Computed values

crystal & space group & system & theory & remark & result & lab value \\
\hline
stannite-type CdCu2Se4Sn & - & uniaxial [001] strain of +3% & PET-MAD-S 1.6 (machine-learned potential) & - & lowest optical phonon at the zone centre (negative if imaginary) 52.13 cm⁻¹ & - \\
Al3As3GaSb & Pmm2 & - & DFT-PBEsol & doubtful & hole mass (harmonic mean over directions) 0.324 m_e & - \\
Ga3InP3Sb & R3m & -0.5% (0001) biaxial strain & DFT-PBEsol & - & energy relative to the unstrained cell 0.545 meV/atom; mean in-plane stress, positive in tension -0.752 GPa & - \\
Cs2SrSn2S4 (cesium strontium tin sulfide) & C2/m & - & DFT-PBEsol & - & bulk modulus 24 GPa & - \\
Hg2Mg3S4Se2Zn & Pm & - & hybrid DFT (HSE06) & - & volume 24.4 Å³ per atom & - \\
ZrTiNiSi3 (zirconium titanium nickel silicide) & Amm2 & - & DFT (r2SCAN) & - & lowest optical phonon at the zone centre (negative if imaginary) 92.20 cm⁻¹ & - \\
TaVNb2W2C6 & Amm2 & - & WC & doubtful: it includes the strain energy of another functional's geometry & energy of mixing from TaNbWC3 and VNbWC3 in the I4mm structure 4.934 meV/atom & - \\
Zn4HgO5 & I4/m & - & hybrid DFT (HSE06) & - & energy of formation -1.08 eV per atom & - \\
Al4As4GaP & Imm2 & - & DFT (LDA) & - & volume 21.8 Å³ per atom & - \\
RbPbI3 (rubidium lead iodide) & I4/mcm & constrained to the CsPbI3 lattice & PET-OMat-S (machine-learned potential) & without LO-TO splitting & top optical phonon 105 cm⁻¹ & - \\
cubic antiperovskite Mg3NSb & - & - & hybrid DFT (HSE06) & - & volume 16.3 Å³ per atom & - \\
HgZn3Se3Te & Pmm2 & - & HISS & without LO-TO splitting & top optical phonon 227 cm⁻¹ & - \\
In2GaN3 (indium gallium nitride) & P-3m1 & uniaxial [0001] strain of -0.75% & PET-OMat-S+D3(BJ) (machine-learned potential) & - & volume 11.6 Å³ per atom & - \\
IrPt3 intermetallic & Cmmm & - & DFT (r2SCAN) & - & electron-phonon coupling constant λ 0.564; electrons' mean free path at 300 K 3.990 nm & - \\
NaLiTe (sodium lithium telluride) & P42/mmc & - & DFT-PBEsol & - & volume 27.6 Å³ per atom & NaLiTe (Pnma): volume 25.07 Å³/atom (diffraction) \\
Zr4CoCu intermetallic & Cmmm & - & DFT (LDA) & - & volume 17.5 Å³ per atom & - \\